Computed values

Q: What does DFT (r2SCAN) give for In3O20Rb2Re5 (C2/c, No. 15)?
A: The mass density is 5.41 g cm⁻³, the ΔE vs. competing phases is 117 meV/atom and the cohesion energy is 5.21 eV atom⁻¹.

Task: estimate the DFT (r2SCAN) result for C6Hf5Ti(131) surface (C2/m, No. 12).
Answer: specific surface energy 1.83 J m-2

Q: What does r²SCAN+rVV10 give for Cd14Se16Ti (Pma2, No. 28)?
A: The V/N is 28.3 Å^3/atom.

Task: estimate the hybrid DFT (HSE06) result for garnet-type Li3O12Te2Y3.
Answer: calculated direct band gap 5.44 eV

Q: What does DFT (r2SCAN) give for Li2Ca2SiTe (Pmc21)?
A: The calculated band gap Eg is 0.29 eV.

Task: estimate the DFT (r2SCAN) result for a neutral Si vacancy in Si39C41 (Pm) (Si-rich).
Answer: defect formation enthalpy ΔHf 5.72 eV

Q: What does DFT (r2SCAN) give for N4NbSi2 (P-6m2, No. 187)?
A: The mass density is 4.15 g cm⁻³, the ΔE vs. competing phases is 115 meV/atom and the cohesion energy is 6.13 eV atom⁻¹.

Q: What does DFT (PBEsol) give for Ti2GaAl4Ge (C2/m)?
A: The total magnetic moment per atom is 0.00 μB/atom.

Q: What does DFT (r2SCAN) give for SrZn12(100) surface (Fm-3c, No. 226)?
A: The specific surface energy is 1.07 J m-2.

Task: estimate the hybrid DFT (HSE06) result for Br3LuTb (C2/m, No. 12) (remark: 4f levels left out).
Answer: calculated direct band gap 1.30 eV

Q: What does hybrid DFT (HSE06) give for CuGe12P3Si16 (P1, No. 1)?
A: The calculated direct band gap is 0.80 eV and the calculated band gap including spin-orbit coupling is 0.57 eV.

Task: estimate the r²SCAN+rVV10 result for As8GdIn23Se24(010) surface (Cm, No. 8).
Answer: specific surface energy 0.53 J m-2

Task: estimate the optB86b-vdW result for I2Mo2Te (Cmcm, No. 63).
Answer: calculated ΔE (lowest direct gap − fundamental gap, free-standing 1L) 0.00 eV, depth of the highest occupied state below the vacuum level in an isolated layer 4.36 eV, vacuum potential step across an isolated monolayer 0.00 eV, calculated Eg(monolayer) − Eg(bulk) 0.01 eV and total magnetic moment per area of an isolated single layer 0 μB per nm²

Task: estimate the DFT (r2SCAN) result for Co5FeTi2 (P4/mmm, No. 123).
Answer: root mean square Fermi velocity 3.30 10⁵ m/s, plasma frequency ωp along a 4.36 eV, b-axis plasma energy ħω_p 4.36 eV and c-axis plasma energy ħω_p 2.66 eV

Q: What does DFT (r2SCAN) give for NiPt (P3m1, No. 156)?
A: The maximum atomic magnetic moment μ_max is 1.11 Bohr magnetons, the μ_0M_s is 0.00 T, the Fermi-level spin polarization magnitude is 0.00 % and the energy advantage of parallel spin alignment over the best alternative arrangement is -9 meV per magnetic atom.
When Ni0.5Pt0.5 (alloy, Fm-3m) is measured, the ordered moment is 0.28 μB (for Ni, magnetic diffuse neutron scattering) and the saturation moment per atom is 0.22 μB (average moment per atom).

Task: estimate the r²SCAN+rVV10 result for BiLi2O6Ta (P2221, No. 17).
Answer: formation energy from the elements -2.14 eV atom⁻¹

Task: estimate the r²SCAN+rVV10 result for Ag3As2Cs7I6K2 (R-3m, No. 166).
Answer: V/N 39.4 Å^3/atom

Task: estimate the DFT (r2SCAN) result for C2ReSc(01-15) surface (R3m, No. 160).
Answer: specific surface energy 2.40 J m-2

Task: estimate the DFT (r2SCAN) result for Sc4GeTe3 (Cmmm).
Answer: bulk modulus B0 69 GPa

Task: estimate the DFT (r2SCAN) result for ordered Ba0.1Ca0.9Ir2 (P-3m1, No. 164).
Answer: total magnetic moment per atom 0.00 μB/atom

Task: estimate the r²SCAN+rVV10 result for Br2C9Mg10N18 (P-3m1, No. 164).
Answer: interlayer sliding barrier 0.85 meV/Å²

Task: estimate the DFT (r2SCAN) result for Cr3Nb9S16 (C2/m, No. 12) (remark: the magnetic order is undecided).
Answer: maximum atomic magnetic moment μ_max 3.43 Bohr magnetons, μ_0M_s 0.13 T and Fermi-level spin polarization magnitude 25 %

Q: What does DFT (r2SCAN) give for H in an interstitial position (H_i) in fluorite-type CoSi2 (Fm-3m, No. 225)?
A: The binding energy (BE) of one additional H atom is -0.88 eV, the relaxation volume Ω_rel of an interstitial hydrogen atom is 2.8 Å^3 and the Δμ_tot of the cell upon incorporation of a single H atom is 0.00 Bohr magnetons.

Q: What does BEEF-vdW, on RPBE's structures give for Ge5Ir2(100) surface (C2/c, No. 15)?
A: The E_ads(H) from BEEF-vdW is 0.02 eV, the CO adsorption energy (BEEF-vdW) is -0.94 eV and the hydrogen adsorption energy minus CO adsorption energy calculated with the BEEF-vdW functional is 0.97 eV.

Q: What does r²SCAN+rVV10 give for Cu3PSe4(101) surface (I-42m, No. 121)?
A: The specific surface energy is 0.51 J m-2.

Q: What does a learned potential, on a structure that the potential relaxed and DFT didn't give for Y6Mg15Si8 (Fm-3m)?
A: The volume after relaxation with a machine-learning interatomic potential instead of DFT is 21.60 Å^3/atom, the MLFF formation energy E_form of the MLFF-optimised structure without DFT re-optimisation is -0.272 eV atom⁻¹ and the MLP-predicted formation energy with respect to competing phases for a structure relaxed by the MLP only, without DFT is 173 meV/atom.

Task: estimate the r²SCAN+rVV10 result for In2S6Ta3 (P-62m, No. 189).
Answer: total magnetic moment per atom 0.00 μB/atom

Task: estimate the DFT (r2SCAN) result for C5Ta6(100) surface (Cmmm, No. 65).
Answer: specific surface energy 1.85 J m-2

Task: estimate the DFT (r2SCAN) result for Ca8GeHf3O16(11-1) surface (P21/m, No. 11).
Answer: specific surface energy 1.29 J m-2

Task: estimate the DFT (r2SCAN) result for I6LaSb (P1, No. 1).
Answer: V/N 43.4 Å^3/atom

Q: What does DFT (r2SCAN) give for Al9CuHf2 (P4/mmm, No. 123)?
A: The total magnetic moment per atom is 0.00 μB/atom.

Task: estimate the r²SCAN+U result for Al3CoO6(01-12) surface (R-3c, No. 167) (no spin).
Answer: specific surface energy 2.62 J m-2